Simulation summary

compound & symmetry & system & experiment & functional & atomic volume [Å3/atom] \\
\hline
BiSbTe₃ & R3m & - & - & LDA & 32.2 \\
HgSn₂ & Fm3̄m & - & - & LDA & 27.4 \\
K₂Hg₂BiSb & P6̄m2 & at 1 GPa & - & WC & 33.2 \\
VWSi₄ & C2/m & +2% biaxial strain in the (001) plane & - & PBE & 13.6 \\
TbCo₆Si₆ & P6/mmm & - & - & PBE & 12.4 \\
Y3ScCu4 & Im-3m & +3% biaxial strain in the (001) plane & - & PBEsol & 19.9 \\
Pb2Sn2SeTe3 & Pmmm & - & - & PBEsol & 31.1 \\
HfSnO₄ & Pnc2 & - & - & MACE-MPA-0 (machine-learned potential) & 12.4 \\
B3 AgBr & - & - & AgBr (Fm-3m): volume 24.07 Å³/atom (diffraction) & MS2 & 30.4 \\
Ti2NbVO8 & Immm & - & - & PBEsol & 10.6 \\
LaNbO₃ & Pm3̄m & - & - & PBEsol & 13.0 \\
tetragonal rutile SnO₂ & - & +1% biaxial strain in the (001) plane & unstrained SnO2 (P42/mnm): volume 11.92 Å³/atom (diffraction) & SevenNet-l3i5 (machine-learned potential) & 12.8 \\
LaYO3 & C2/m & -2% biaxial strain in the (001) plane & - & SevenNet-0 (machine-learned potential) & 14.9 \\
HfPt₂Te₆ & C2/m & - & - & PBE+D3(BJ) & 26.4 \\
Bi₂Te₃ & R3̄m & - & volume 33.95 Å³/atom (diffraction) & PBE+D3(BJ) & 33.7 \\
CdGe₂Br₆ & P3̄m1 & - & - & rVV10 & 29.8 \\
ScBa₂Cu₃O₇ & Pmmm & - & - & PBE & 13.5 \\
SrCaTi₂O₆ & I4̄2m & - & - & PBE & 11.9 \\
MgHf2O5 & Cmcm & at 2.5 GPa & - & PBEsol & 12.9 \\
Ni3AgAl4 & Cmmm & +1.5% biaxial strain in the (001) plane & - & PBEsol & 12.9 \\
CdZnSeTe & P3m1 & - & - & PBEsol & 28.1 \\
Ni4GeSi3 & R3 & - & - & PET-OMat-S (machine-learned potential) & 11.9 \\
ZrMoN2 & P-6m2 & -0.75% biaxial strain in the (0001) plane & - & PBE & 11.1 \\
ZnTiSn & P6₃/mmc & - & - & PBE & 18.2 \\